Simulation summary

GW (G0W0@PBEsol) gives monoclinic TiSi$_{2}$O$_{6}$ (C2, monoclinic) (applied [001]–[010] shear of +5.4%) a calculated smallest direct gap of 7.320 eV. In the lab, LaMnSi2 (Cmcm) shows a saturation moment per atom of 0.45 μB (powder, 4.2 K, magnetisation extrapolated to infinite field). PBEsol+SOC predicts that orthorhombic LaMnSi$_{2}$ (Cmcm, orthorhombic) has a net magnetic moment of 0.5 μB per atom. r²SCAN+D3(BJ) gives triclinic C$_{17}$H$_{22}$B$_{10}$ (P-1, triclinic) (external pressure of 1.5 GPa) (remark: doubtful) a mean electron effective mass of 3.63 electron masses. DD-RSH-CAM predicts that thiourea (CH4N2S) (Pnma) has a calculated band gap of 6.5 eV. TASK gives Ta2MoS4Se2 (P-6m2) a calculated band gap of 0.0 eV. WC gives monoclinic H$_{4}$CrO$_{2}$Cl$_{2}$ (C2/m, monoclinic) (spiral magnetic structure, 120° turn angle) a net magnetic moment of 0.0 μB per atom. DFT (PBEsol) predicts that Pd6PbSb (P4/mmm) has a density of states within about 0.2 eV of the Fermi level of 0.463 states/eV per atom. Experiment gives CO2 (alpha-CO2 (cubic), Pa-3) a highest zone-centre phonon of 2344 cm⁻¹ (film, 65 K, infrared transmission spectroscopy). DFT-LDA predicts that dry ice (carbon dioxide) (external pressure of 4 GPa) (remark: without LO-TO splitting) has a highest zone-center phonon frequency of 2432 cm⁻¹. rMS-RPBEl gives IrMoO5 (Pmma) (remark: doubtful: it includes the strain energy of another functional's geometry) a formation energy of -1.0 eV per atom. r2SCAN meta-GGA gives cubic Rb$_{2}$CdZnF$_{6}$ (Fm-3m, cubic) a volume of 15 Å³ per atom. DFT (PBEsol) gives Pd4NiAuIn6 (I4/mmm) a formation energy of -0.4 eV per atom. DFT-LDA gives CBrN (R3m) an elastic constant C13 of 2.88 GPa, an elastic constant C33 of 151.8 GPa, an elastic constant C44 of 3.72 GPa and a Poisson's ratio (Hill average) of 0.286. r2SCAN meta-GGA predicts that cubic Pb$_{2}$AlNbO$_{6}$ (Fm-3m, cubic) (uniaxial strain ε = +2.4% along [110]) has a volume of 12 Å³ per atom. DD-RSH-CAM predicts that rhombohedral Pb$_{3}$In$_{4}$O$_{9}$ (R32, rhombohedral) has a calculated smallest direct gap of 3.606 eV. HSE06 hybrid DFT gives CsInSe3 (Cc) a calculated band gap of 2.6 eV. PET-MAD-S 1.6 (machine-learned potential) predicts that tetragonal Mo$_{2}$WAl (P4/mmm, tetragonal) has a formation energy of 0.0 eV per atom. PET-MAD-S 1.6 (machine-learned potential) predicts that tetragonal TaGeNi$_{12}$Ga$_{2}$ (I4/mmm, tetragonal) ((001) in-plane biaxial strain of -4.5%) has a volume of 11 Å³ per atom. DFT (PBEsol) predicts that AgSbSn (R-3m) has a formation energy of 0.0 eV per atom. PET-OMat-S (machine-learned potential) gives rhombohedral RuZrTaN$_{2}$ (R3m, rhombohedral) (remark: without LO-TO splitting) a highest zone-center phonon frequency of 575 cm⁻¹. PBEsol+DMFT predicts that rhombohedral Ti$_{2}$PtAl$_{3}$ (R-3m, rhombohedral) has a largest lasting moment of a d shell in the paramagnet of 0.363 μB, a largest instantaneous moment of a d shell of 1.675 μB and a mass enhancement of the quasiparticles of 1.284. DFT (PBEsol) gives monoclinic iron monosilicide (P2$_{1}$/c, monoclinic) a volume of 11 Å³ per atom. PBEsol+SOC predicts that tetragonal GdSb$_{2}$O$_{4}$Cl (P4/mmm, tetragonal) has a net magnetic moment of 0.9 μB per atom. HSE06 hybrid DFT predicts that trigonal ordered Cr$_{3}$Sn$_{0.5}$Si$_{0.5}$ (P3, trigonal) (remark: doubtful: it includes the strain energy of another functional's geometry) has a formation energy of 0.8 eV per atom. WC gives trigonal PbBi$_{2}$O$_{6}$ (P-31m, trigonal) (external pressure of 7.5 GPa) a calculated smallest direct gap of 0.751 eV.